When a 2D sheet of vanadium ditelluride is calculated with PBE, the maximum local spin moment is 1.080 Bohr magnetons.
When Li2Ni3C [P4332] is calculated with PBE, the maximum local spin moment is 0.000 Bohr magnetons.
We ran PBE on trigonal intermetallic Ni$_{13}$Hg$_6$Tl$_3$ [P$\bar{3}$m1, No. 164] and found that its maximum local spin moment is 0.000 Bohr magnetons.
We ran HSE06 on CdMnTe2 [Cm] (-1.5% uniaxial strain along [100]) and found that its maximum local spin moment is 4.420 Bohr magnetons.
We ran PBE on CoPd2As [Pnma] and found that its maximum local spin moment is 0.790 Bohr magnetons.
We ran r²SCAN on trigonal Mo$_4$Cr$_2$InO$_{17}$ (molybdenum chromium indium oxide) [P$\bar{3}$m1, No. 164] and found that its maximum local spin moment is 1.800 Bohr magnetons.
When cubic intermetallic TiCo [Pm$\bar{3}$m, No. 221] ((001) plane strained biaxially by -4.5%, remaining dimensions unchanged) is calculated with LDA (remark: not the ground state; doubtful), the maximum local spin moment is 0.000 Bohr magnetons.
When trigonal Mg$_2$Mn$_4$S$_5$Se [P3m1, No. 156] is calculated with MS2, the maximum local spin moment is 4.454 Bohr magnetons.
We ran r²SCAN on BaMn6CoO12 [R-3] and found that its maximum local spin moment is 3.840 Bohr magnetons.
We ran PBE on a 2D sheet of manganese phosphorus trisulfide (biaxial in-plane strain ε = -0.75%) and found that its maximum local spin moment is 4.204 Bohr magnetons, its energy relative to the unstrained structure is 1.217 meV/atom and its mean in-plane 2D stress (positive = tensile) is -0.626 N/m.
When rhombohedral InCrO$_3$ (indium chromium oxide) [R3c, No. 161] ((11$\bar{2}$0) biaxial strain, ε = +1%) is calculated with PBE, the maximum local spin moment is 2.711 Bohr magnetons, the energy relative to the unstrained structure is 1.702 meV/atom and the average of the two in-plane principal stresses (tension taken as positive) is 2.606 GPa. In experiments on unstrained InCrO3 (Pnma), the ordered moment is 2.5 μB (for Cr, 1.5 K, neutron powder diffraction).
We ran r²SCAN on Mn2Ni2Ta2O9 [P-3c1] and found that its maximum local spin moment is 4.470 Bohr magnetons.